First-principles data

formula	space group	system	method	result	observed
CoZrGe	P6̄2m	neutral cobalt vacancy, Co-rich regime	r²SCAN	formation energy 1.47 eV	-
Ba₂As	I4₁/amd	-	r²SCAN	volume 51.0 Å³/atom	Ba2As (I4/mmm): volume = 38.07 Å³/atom (diffraction)
MoGe₃P₅	P3̄m1	-	r2SCAN+rVV10	density 4.34 g/cm³; energy above competing phases 74 meV/atom; cohesive energy 4.15 eV/atom; states at Fermi level 0.03 per eV per atom	-
Mg₉Bi₂Te₆	C2	-	rev-vdW-DF2	density 4.00 g/cm³; energy above competing phases 60 meV/atom	-
NiIn2O5	C2/m	-	r2SCAN+U	calculated least direct gap 1.32 eV	-
B1 YN	-	non-spin-polarized	r²SCAN	calculated least direct gap 0.98 eV	YN (Fm-3m): smallest direct gap = 1.45 eV (powder, optical absorption edge)
YCaH₄(201) surface	P4/mmm	-	r²SCAN	surface energy 0.77 J/m2	-
ZrAl₂O₅	C2/c	-	r²SCAN	calculated band gap 3.62 eV	-
ZrZnBi₂O₆	P3̄m1	-	r2SCAN+rVV10	formation energy -1.91 eV/atom	-
Ni₄PbTl₃O₁₄	R3̄m	-	r²SCAN	formation energy -0.80 eV/atom	-
Al₂Co₃FeMoHf	Pmm2	-	r²SCAN	formation energy -0.34 eV/atom	-
PdMn₃P₄(100) surface	P2₁/m	-	r²SCAN	surface energy 1.30 J/m2	-